Calculated properties

cubic tricobalt tetraoxide was studied in PBE+U (remark: in its own antiferromagnetic order), where its total magnetic moment per atom equals 0.00 μ_B/atom.

When TlBiS2 (R-3m) is measured, the band gap is 0.4 eV. Within LC-ωPBE, rhombohedral TlBiS2 (thallium bismuth disulfide) (R-3m) (using the r2SCAN-rVV10 relaxed structure) is found to have a calculated minimum direct band gap of 4.72 eV.

As measured, KYbSiS4 (P21) has a volume of 24.10 Å³/atom (298 K, diffraction). Within DFT (r2SCAN), monoclinic KYbSiS4 (P21) (remark: in a magnetic state that probably isn't this functional's lowest, since another run in it finds one of lower formation energy) is found to have an atomic volume of 25.0 Å³/atom.

Within G0W0@HSE06, rhombohedral CsGeCl3 (R3m) (on the r2SCAN+rVV10 structure) is found to have a calculated minimum direct band gap of 3.53 eV.

In experiments on TeO2 (P41212), the band gap is 3.58 eV (powder, 295 K, diffuse reflectance). paratellurite (tellurium(IV) oxide) (based on the r2SCAN crystal structure) was studied in an optimally tuned hybrid with spin-orbit coupling, where its calculated band gap equals 4.49 eV.

Experimentally, Cs2AgBiCl6 (Fm-3m) has a band gap of 2.77 eV (elpasolite (double perovskite), powder, indirect). Within PBE0, caesium silver bismuth chloride double perovskite (Fm-3m) (using the r2SCAN-rVV10 relaxed structure) is found to have a calculated band gap of 3.41 eV.

Experiment gives Co2TiSn (Fm-3m) a saturation moment per atom of 0.5 μB (low temperature compared to Tc, SQUID magnetometry). Within hybrid DFT (HSE06), L21 Co2TiSn is found to have a total magnetic moment per atom of 0.51 μ_B/atom.

PrAlO3 (R-3c) was studied in BLYP, where its isotropic shear modulus equals 111 GPa, its polycrystalline Young's modulus E equals 274 GPa, its Poisson's ratio (polycrystalline average) equals 0.238, its elastic constant C11 equals 332 GPa, its elastic constant C12 equals 110 GPa and its elastic constant C13 equals 79.0 GPa.

tetragonal Li2PbGeS4 (I-42m) (based on the r2SCAN crystal structure) was studied in B3LYP, where its calculated minimum direct band gap equals 3.49 eV.

rhombohedral Bi2MnTe4 (manganese bismuth telluride) (R-3m) was studied in MS2 (remark: in its own antiferromagnetic order), where its total magnetic moment per atom equals 0.00 μ_B/atom.

Measurements on AlP (F-43m) find a static permittivity of 9.8 (300 K). Within revPBE+D3, zincblende aluminium phosphide (F-43m) is found to have an εs of 10.0.

Experiment gives MoF5 (C2/m) a volume of 14.65 Å³/atom (diffraction). monoclinic MoF5 (molybdenum(V) fluoride) (C2/m) was studied in DFT (PBEsol) (remark: it relaxed far from the starting structure), where its atomic volume equals 19.1 Å³/atom.

Within BEEF-vdW, with its ensemble's spread, CuAl2-type iron digermanide is found to have a formation energy from the elements of 0.00 eV atom⁻¹.

Measurements on CaSiN2 (Pbca) find an optical gap of 4.16 eV (orthorhombic, approximate value, diffuse reflection spectrum). orthorhombic calcium silicon nitride (based on the r2SCAN crystal structure) was studied in LC-ωPBE, where its calculated minimum direct band gap equals 10.09 eV.

Experimentally, ZrS2 (P-3m1) has a formation enthalpy of -576.9 kJ/mol (at 298 K). Within DFT (r2SCAN), 1T-zirconium(IV) sulfide (P-3m1) is found to have a formation energy from the elements of -1.80 eV atom⁻¹.

Experiment gives La2Zr2O7 (Fd-3m) a shear modulus of 94.2 GPa (pyrochlore, ceramic, 298 K, fully dense value, ultrasonic pulse-echo), a Young's modulus of 238.8 GPa (pyrochlore, ceramic, 298 K, fully dense value, ultrasonic pulse-echo) and a Poisson's ratio of 0.268 (pyrochlore, 298 K, ultrasonic pulse-echo). lanthanum zirconium oxide pyrochlore was studied in DFT-LDA, where its isotropic shear modulus equals 92.1 GPa, its polycrystalline Young's modulus E equals 236 GPa, its Poisson's ratio (polycrystalline average) equals 0.282, its elastic constant C11 equals 293 GPa, its elastic constant C12 equals 124 GPa and its elastic constant C13 equals 124 GPa.

Experimentally, CrSb2 (I4/mcm) has a saturation moment per atom of 0.4 μB (saturation moment). CrSb2 (Pnnm) was studied in r²SCAN0 (remark: in its own antiferromagnetic order), where its total magnetic moment per atom equals 0.00 μ_B/atom.

Measurements on WC (P-6m2) find a = 2.9, c = 2.8 Å (hexagonal). hexagonal tungsten monocarbide (P-6m2) was studied in DFT (r2SCAN), where its a-axis length equals 2.915 Å and its c lattice constant equals 2.838 Å.

Within r²SCAN-L, hexagonal Hg3AsS4Br (P63mc) is found to have a formation energy from the elements of -0.26 eV atom⁻¹.

In the lab, Ti2Ga (P63/mmc) shows a formation enthalpy of -117 kJ/mol (powder, 298 K, direct synthesis calorimetry). Within LAK, hexagonal Ti2Ga (P63/mmc) is found to have a formation energy from the elements of -0.44 eV atom⁻¹.

Experiment gives PtS (P42/mmc) a cohesive energy of 921 kJ/mol (heats of formation). tetragonal platinum monosulfide was studied in r²SCAN+rVV10, where its E_coh equals 5.12 eV atom⁻¹.

When CdTe (F-43m) is measured, a = 6.481 Å. cubic cadmium(II) telluride was studied in optB86b-vdW, where its a-axis length equals 6.546 Å.

1T-nickel ditelluride (P-3m1) was studied in PBE+D3 (remark: D3 may have made this false), where its spin moment per Ni atom equals 0.00 μB.

Experimentally, Ga2Se3 (Cc) has a = 6.66 Å (diffraction structure determination, on the paper's own axes). monoclinic digallium triselenide was studied in rev-vdW-DF2, where its a-axis length equals 6.722 Å, its lattice parameter b equals 11.747 Å, its c lattice constant equals 6.713 Å and its interaxial angle β equals 108.84 degrees.

Within HSEsol, half-Heusler MnNiSb (F-43m) is found to have a formation energy from the elements of -0.48 eV atom⁻¹.

tetragonal Cr5Ge3 (I4/mcm) was studied in revTPSS, where its formation energy from the elements equals -0.07 eV atom⁻¹.

As measured, CoSi (P213) has a bulk modulus of 207 GPa. Within vdW-DF2, epsilon-cobalt monosilicide is found to have an incompressibility of 165 GPa.

Experiment gives GeO2 (P3121) a formation enthalpy of -131.7 kcal/mol (quartz type). Within DFT (PBEsol), α-quartz GeO2 (P3121) is found to have a formation energy from the elements of -1.66 eV atom⁻¹.

Experimentally, BaZnOS (Cmcm) has a band gap of 3.9 eV (powder, diffuse reflectance). Within hybrid DFT (HSE06), orthorhombic BaZnOS (barium zinc oxysulfide) (Cmcm) is found to have a calculated band gap of 3.42 eV.

LiYbW2O8 (P2/c) was studied in DFT (r2SCAN), where its spin moment per Yb atom equals 0.94 μB.

Experimentally, CaSe (Fm-3m) has a formation enthalpy of -88 kcal/mol (298 K). Within BEEF-vdW, rock-salt CaSe (Fm-3m) is found to have a formation energy from the elements of -2.08 eV atom⁻¹.

Experiment gives KI (Fm-3m) a formation enthalpy of -327.7 kJ/mol (298 K, thermochemical tables). cubic KI (potassium iodide) (Fm-3m) was studied in SCAN, where its formation energy from the elements equals -1.67 eV atom⁻¹.